DFT results

| Formula | Symmetry | System | Theory | Result | measured |
|---|---|---|---|---|---|
| chalcopyrite AgGaS2 | - | biaxially strained by -1.6% in the (110) plane | hybrid DFT (HSE06) | calculated smallest direct gap 2.333 eV; hole conductivity effective mass (directional harmonic mean) 0.583 m0; mean in-plane stress σ∥ (positive = tensile) -1.707 GPa | unstrained AgGaS2 (chalcopyrite, I-42d): band gap 2.75 eV |
| rhombohedral Na3YCl6 | R-3 | - | DD-RSH-CAM | calculated smallest direct gap 8.993 eV | - |
| 27H-SiC | P3m1 | biaxially strained by +1% in the (0001) plane | hybrid DFT (HSE06) | calculated smallest direct gap 4.059 eV; strain-induced change in total energy 3.964 meV/atom; mean in-plane stress σ∥ (positive = tensile) 6.056 GPa | unstrained SiC (3C, F-43m): smallest direct gap 6.0 eV (298 K) |
| GeSi2 | P-3m1 | -2.4% biaxial strain in the (0001) plane | rSCAN | calculated smallest direct gap 1.186 eV | - |
| trigonal KAg3ZnC6N6 | P312 | fixed KAg3CdC6N6 cell | GW (G0W0@HSE06) | calculated smallest direct gap 5.524 eV | - |
| rhombohedral ScBiS3 | R3c | biaxially strained by +2% in the (0001) plane | DFT (r2SCAN) | calculated smallest direct gap 2.041 eV | - |
| K2ZnGeSe4 | P4/nbm | - | B3LYP | calculated smallest direct gap 2.746 eV | - |
| Ca2HfO4 | I4/mmm | at 15 GPa | DFT-PBEsol | calculated smallest direct gap 3.720 eV | - |
| cubic Cu3N | Pm-3m | - | hybrid DFT (HSE06) | calculated smallest direct gap 1.639 eV | Cu3N (Pm-3m): smallest direct gap 2.15 eV (film, deposited in pure N2 at 5.0 Pa, Tauc plot) |
| rhombohedral GaCuO2 | R-3m | fixed AuCuO2 cell | hybrid DFT (HSE06) | calculated smallest direct gap 2.020 eV | unstrained GaCuO2 (Pna21): band gap 1.47 eV (powder, diffuse reflectance absorption edge) |
| InSc3N4 | R3m | - | evGW0@r²SCAN | calculated smallest direct gap 2.613 eV | - |
| trigonal In5AlP5As | P3m1 | - | evGW0@PBEsol | calculated smallest direct gap 1.085 eV | - |
| Ca5Bi2O2 | P4/mmm | +3.6% biaxial strain in the (001) plane, other dimensions held | RS-DDH | calculated smallest direct gap 1.436 eV; median energy of optical transitions 4.126 eV | - |
| monoclinic Ag3P11 | Cm | +2% equibiaxial strain in (100), other strain components zero | r²SCANh | calculated smallest direct gap 1.934 eV; median energy of optical transitions 4.817 eV | - |
| orthorhombic SrSiOSe2 | P212121 | - | DFT-PBEsol | calculated smallest direct gap 3.190 eV | - |
| tetragonal Rb2TeO2F4 | I4/m | -1.5% [100] uniaxial strain | GW (G0W0@r²SCAN) | calculated smallest direct gap 7.481 eV; median energy of optical transitions 17.57 eV | - |